Computed values

Calculations on AgAlCr$_4$S$_8$ (space group No. 216) with HSE yield a theoretical VBM–CBM gap of 2.37 eV. Calculations on Li$_2$FeSiO$_4$ (space group No. 31) with r²SCAN+U yield a theoretical VBM–CBM gap of 3.08 eV. As measured, MgSiN2 (Pna21) has a band gap of 5.6 eV (wurtzite-type superstructure, orthorhombic, powder, X-ray absorption and emission spectroscopy). With an optimally tuned hybrid, we obtain for beta-NaFeO2-type MgSiN$_2$ a theoretical VBM–CBM gap of 6.39 eV. Calculations on Ba$_2$CaRh (space group No. 71) with r²SCAN yield a theoretical VBM–CBM gap of 0.00 eV. Calculations on PrFe$_4$B$_4$ (space group No. 86) (non-spin-polarized) with r²SCAN (remark: 4f levels left out) yield a theoretical VBM–CBM gap of 0.00 eV. With HSE, we obtain for ordered Ge$_{0.5}$Si$_{0.5}$O$_2$ (space group No. 20) a theoretical VBM–CBM gap of 6.43 eV. Calculations on La$_3$PN$_5$ (space group No. 140) with HSE yield a theoretical VBM–CBM gap of 0.00 eV. Calculations on FeAlCrO$_4$ (space group No. 74) with HSE yield a theoretical VBM–CBM gap of 2.92 eV. Calculations on CsCdAs (space group No. 129) with HSE yield a theoretical VBM–CBM gap of 0.80 eV. Calculations on cristobalite-type BPO4 (space group I-4) with HSE yield a theoretical VBM–CBM gap of 9.52 eV. Calculations on Cs$_2$NaTlF$_6$ (space group No. 225) with r²SCAN yield a theoretical VBM–CBM gap of 4.39 eV. In the lab, Ba3Si6O12N2 (P-3) shows an optical gap of 5.25 eV (powder, Tauc plot with exponent 1/2, diffuse reflectance). Calculations on Ba$_3$Si$_6$O$_{12}$N$_2$ (space group No. 147) with HSE yield a theoretical VBM–CBM gap of 6.35 eV. Experimentally, YSi2 (phase not stated) has a band gap of 0 eV (metallic, no gap). Calculations on ThSi2-type YSi$_2$ with HSE yield a theoretical VBM–CBM gap of 0.00 eV. Calculations on ZnSe$_2$ (space group No. 113) with HSE yield a theoretical VBM–CBM gap of 2.12 eV. Calculations on BiCu$_7$O$_{12}$ (space group No. 204) with r²SCAN+U yield a theoretical VBM–CBM gap of 0.68 eV. With r²SCAN+U, we obtain for Mn5O8 (space group C2/m) a theoretical VBM–CBM gap of 1.53 eV. With HSE, we obtain for Li4(OH)3Br (space group P21/m) a theoretical VBM–CBM gap of 6.12 eV. With HSE, we obtain for Lu2Mn2O7 (space group Fd-3m) a theoretical VBM–CBM gap of 2.79 eV. Calculations on ordered Na$_{0.5}$Li$_{0.5}$VO$_3$ (space group No. 15) with HSE yield a theoretical VBM–CBM gap of 4.70 eV. With r²SCAN, we obtain for Li2BeSiO4 (space group C2221) a theoretical VBM–CBM gap of 6.58 eV. Calculations on BaCaPb (space group No. 62) with HSE06 with spin-orbit coupling yield a theoretical VBM–CBM gap of 0.35 eV. With r²SCAN, we obtain for Zr2CoP (space group P21/m) a theoretical VBM–CBM gap of 0.00 eV. With HSE, we obtain for Pb4SeS3 (space group R-3m) a theoretical VBM–CBM gap of 0.79 eV. With HSE, we obtain for double perovskite Ca$_2$ScSbO$_6$ a theoretical VBM–CBM gap of 5.78 eV.